DFT results

Task: estimate the evGW0 result for orthorhombic Zn<sub>2</sub>TaN<sub>3</sub> (space group Cmc2<sub>1</sub>, No. 36).
Answer: theoretical band gap 3.83 eV
When Zn2TaN3 (alloy, P63mc) is measured, the band gap is 2.4 eV (film, UV-Vis absorption).

Task: estimate the r2SCAN+U with independent particles and HSE06's gap, at 589 nm result for orthorhombic manganese tellurite (space group Pnma, No. 62) (gap: HSE06, wavelength: 589, thickness: 500).
Answer: refractive index at 589 nm, if that lies below the direct gap 2.21 and birefringence at 589 nm, if that lies below the direct gap 0.132

Task: estimate the DFT (r2SCAN) result for tetragonal UNi<sub>2</sub>Si<sub>3</sub> (space group I4/mmm, No. 139).
Answer: density 8.07 g/cm³, energy above competing phases 45 meV/atom, cohesive energy 5.36 eV/atom and states at Fermi level 0.55 per eV per atom

Q: What does DFT (r2SCAN) give for a (10-1) slab of monoclinic Ca<sub>2</sub>YNbO<sub>6</sub> (space group P2<sub>1</sub>/c, No. 14)?
A: The ionization energy is 5.82 eV.

Task: estimate the DFT (r2SCAN) result for trigonal LiY<sub>3</sub>Ga<sub>2</sub> (space group P-3m1, No. 164).
Answer: theoretical band gap 0.00 eV

Q: What does a hydrogen-like model (on r2SCAN's band mass) give for an Ag interstitial defect (Ag<sub>i</sub>) in stannite Cu<sub>2</sub>HgSnS<sub>4</sub> (remark: a hydrogen-like estimate)?
A: The defect's donor level, below the conduction-band bottom is 0.00 eV and the defect's deepest level, from the nearer band edge is 0.00 eV.

Task: estimate the r2SCAN+rVV10 result for tetragonal magnesium niobate (space group P4<sub>2</sub>/mnm, No. 136).
Answer: density 4.99 g/cm³, energy above competing phases 37 meV/atom and cohesive energy 6.61 eV/atom
Experimentally, MgNb2O6 (magnocolumbite, Pbcn) has a density of 4.99 g/cm³.

Task: estimate the r2SCAN+U result for monoclinic Cd<sub>2</sub>Mn<sub>3</sub>O<sub>8</sub> (space group C2/m, No. 12).
Answer: bulk modulus 157 GPa

Task: estimate the the study of doping limits (r2SCAN, against HSE06's band edges) result for CuAlTeS (space group I212121).
Answer: n-type doping limit below the conduction-band bottom 0.832 eV

Task: estimate the r2SCANh result for hexagonal lanthanum(III) oxide.
Answer: theoretical least direct gap 5.16 eV, theoretical band gap with spin-orbit coupling 5.03 eV, density 6.61 g/cm³ and energy above competing phases -471 meV/atom
In the lab, it shows a band gap of 5.4 eV and a density of 6.51 g/cm³ (theoretical full density). In the lab, La2O3 (C-form, Ia-3) shows an optical gap of 5.6 eV (film, onset of strong absorption, UV absorption edge).

Q: What does r2SCAN0 give for Mg7In8MoF40 (space group P-1)?
A: The formation energy is -3.20 eV/atom.

Q: What does DFT (r2SCAN) give for cubic Zr<sub>6</sub>Cu<sub>7</sub>Zn<sub>16</sub> (space group Fm-3m, No. 225) (face: (1 1 1))?
A: The surface energy of the lowest termination of (111) is 1.41 J/m² and the work function of the lowest termination of (111) is 4.26 eV.

Q: What does DFT (r2SCAN) give for inverse perovskite Lu<sub>3</sub>InN?
A: The volume is 20.2 Å³/atom.
In experiments on it, the volume is 20.39 Å³/atom (diffraction).

Task: estimate the HSE06 with spin-orbit coupling where it matters, at 300 K result for PbTi3O7 (space group P21/m).
Answer: density-of-states mass of the electrons in HSE06 4.81 mₑ

Task: estimate the r2SCAN+rVV10, from the elastic constants result for monoclinic MgAl(HPO<sub>4</sub>)(PO<sub>4</sub>)·2H<sub>2</sub>O (space group P2<sub>1</sub>, No. 4).
Answer: longitudinal sound speed of a polycrystal 6.15 km/s, shear sound speed of a polycrystal 3.71 km/s and Debye temperature from the elastic constants 571 K

Q: What does DFT (r2SCAN) give for monoclinic AgMgGaSe<sub>3</sub> (space group Cm, No. 8)?
A: The shear modulus is 16 GPa and the Young's modulus is 45 GPa.

Q: What does DFT (r2SCAN) give for a (3-1-21) slab of rhombohedral La<sub>3</sub>Cu<sub>2</sub> (space group R-3, No. 148)?
A: The work function is 3.02 eV.

Q: What does DFT (r2SCAN) give for perovskite-type GdRh<sub>3</sub>B?
A: The volume is 14.7 Å³/atom.
As measured, it has a volume of 14.64 Å³/atom (diffraction).

Task: estimate the DFT (r2SCAN) result for tetragonal Sr<sub>4</sub>In<sub>2</sub>N (space group I4<sub>1</sub>/amd, No. 141).
Answer: density 4.69 g/cm³, energy above competing phases -23 meV/atom, cohesive energy 3.04 eV/atom and states at Fermi level 0.42 per eV per atom
In the lab, it shows a density of 4.69 g/cm³ (tetragonal, calculated from X-ray cell).

Q: What does the study of a defect (r2SCAN+rVV10, against HSE06's band edges) give for a Li interstitial defect (Li<sub>i</sub>) in tetragonal MgHg<sub>2</sub>Cd<sub>2</sub>Te<sub>5</sub> (space group I-4m2, No. 119)?
A: The defect's formation energy in mid-gap, under the growth that favours it is 0.23 eV and the interstitial's formation energy in mid-gap, from its element is -1.38 eV.

Q: What does DFT (r2SCAN) give for CaCu2Zn9 (space group I41/amd)?
A: The formation energy is -0.22 eV/atom.

Q: What does DFT (r2SCAN) give for a (001) slab of tetragonal CsYSe<sub>4</sub> (space group P4/nbm, No. 125)?
A: The ionization energy is 1.02 eV.

Q: What does r2SCAN, from the Fermi surface give for tetragonal CeCoSi (space group P4/nmm, No. 129)?
A: The mean plasma frequency is 2.99 eV.

Q: What does DFT (r2SCAN) give for hexagonal Al<sub>4</sub>SiC<sub>4</sub>?
A: The volume is 11.2 Å³/atom.
Measurements on it find a volume of 11.20 Å³/atom (298 K, diffraction).

Task: estimate the hybrid DFT (HSE06) result for monoclinic AsSeS (space group C2/m, No. 12).
Answer: theoretical band gap 0.87 eV

Task: estimate the DFT (r2SCAN) result for a (231) slab of tetragonal NiZn<sub>4</sub> (space group I4/m, No. 87) (no spin).
Answer: surface energy 1.13 J/m2

Q: What does DFT (r2SCAN) give for monoclinic TiTa<sub>2</sub>W<sub>8</sub> (space group C2/m, No. 12)?
A: The adsorption energy of F by r2SCAN is -1.916 eV.

Q: What does DFT (r2SCAN) give for CaC2-type lanthanum dicarbide?
A: The density is 5.26 g/cm³, the energy above competing phases is -16 meV/atom, the cohesive energy is 6.71 eV/atom and the states at Fermi level is 0.33 per eV per atom.
Measurements on LaC2 (I4/mmm) find a density of 5.29 g/cm³ (tetragonal, 298 K).

Task: estimate the r2SCAN+rVV10 result for monoclinic Ag(C<sub>4</sub>H<sub>6</sub>N<sub>2</sub>S)(NO<sub>3</sub>) (space group P2<sub>1</sub>/c, No. 14).
Answer: net magnetic moment 0.00 μB/atom

Q: What does DD-r2SCANH with spin-orbit coupling give for wurtz-stannite Cu<sub>2</sub>CdSiS<sub>4</sub>?
A: The theoretical band gap is 2.52 eV.
Measurements on Cu2CdSiS4 (Pmn21) find a band gap of 2.45 eV (wurtz-stannite, 300 K, indirect).

Task: estimate the r2SCAN+rVV10 result for trigonal zirconium tungstate (space group P-3m1, No. 164).
Answer: density 5.86 g/cm³, energy above competing phases 82 meV/atom and cohesive energy 6.79 eV/atom
In experiments on ZrW2O8 (cubic, ordered, P213), the density is 5.0345 g/cm³ (0.3 K).

Q: What does r2SCAN+rVV10 give for La10Se19 (space group P42/n)?
A: The net magnetic moment is 0.00 μB/atom.